We ran DFT (r2SCAN) on Ti₂TaVN₂ in P4mm and found that its volume is 11.9 A^3/atom.
We ran MS2 on SrMgZnSb₂O₈ in P3 and found that its volume is 17.3 A^3/atom.
When LaSc₅Zn₄ in P4/mmm is calculated with DFT-PBEsol, the volume is 20.1 A^3/atom.
When Li₂B₂SeS₃ in C2 is calculated with hybrid DFT (HSE06), the volume is 15.3 A^3/atom.
When TaRh₆Pt₅ in Cmmm is calculated with DFT (r2SCAN), the volume is 14.6 A^3/atom.
We ran SevenNet-0 (machine-learned potential) on Mn₂Rh₃Sb in P-3m1 and found that its volume is 15.3 A^3/atom.
We ran r2SCAN+rVV10 on RhPt₂Cu₄Ni in I4/mmm and found that its volume is 12.6 A^3/atom.
When SrSn₂As₂ in R-3m is calculated with DFT-PBEsol, the volume is 27.1 A^3/atom. Experimentally, it has a volume of 27.27 Å³/atom (diffraction).
We ran DFT (LDA) on CsI2F in P4/mmm and found that its volume is 35.3 A^3/atom.
When Y4Co4Ga in C2/m is calculated with DFT-PBEsol, the volume is 18.3 A^3/atom.
When Cu₂ZrTe₃ in C2/m is calculated with DFT-PBEsol, the volume is 24.1 A^3/atom.
When KGaTe₂ in C2/m is calculated with DFT (r2SCAN), the volume is 31.2 A^3/atom.
When TaMoRuCo2Rh3 in Pm is calculated with MACE-MPA-0 (machine-learned potential), the volume is 13.8 A^3/atom.
When TaTe₄ in P4/mcc is calculated with DFT (r2SCAN), the volume is 30.3 A^3/atom. Measurements on TaTe4 (P4cc) find a volume of 28.89 Å³/atom (diffraction).
We ran DFT-PBEsol on CeZn2Al2 in I4/mmm and found that its volume is 18.5 A^3/atom.
When Cs₃Ag₂Cl₃I₂ in I4/mmm is calculated with DFT (r2SCAN), the volume is 41.6 A^3/atom.
We ran DFT-PBEsol on Ta₂Co₃Si in P6₃/mmc and found that its volume is 12.4 A^3/atom.
We ran PBEsol+D3(BJ)+U on chalcopyrite CdSnAs₂ in I-42d and found that its volume is 27.2 A^3/atom.
We ran MEAM (force field) on Fe₂CoNi₂ in R-3m and found that its volume is 11.3 A^3/atom.
When NbNi4Ag in F-43m is calculated with DFT (LDA), the volume is 11.9 A^3/atom.
When Ta4GaGeC2 in Amm2 is calculated with PET-OMAD-S (machine-learned potential), the volume is 14.0 A^3/atom.
When K2NiF4-type Ca₂SiO₄ in I4/mmm is calculated with DFT-PBEsol, the volume is 10.6 A^3/atom. When Ca2SiO4 (P21/c) is measured, the volume is 12.38 Å³/atom (diffraction).
When InGa₃P₂Sb₂ in C2 is calculated with DFT (r2SCAN), the volume is 25.5 A^3/atom.
When PdTeI2 in P21/m is calculated with r2SCAN+D3(BJ) (remark: doubtful: this method may have relaxed the cell to another structure than the given one), the volume is 30.8 A^3/atom.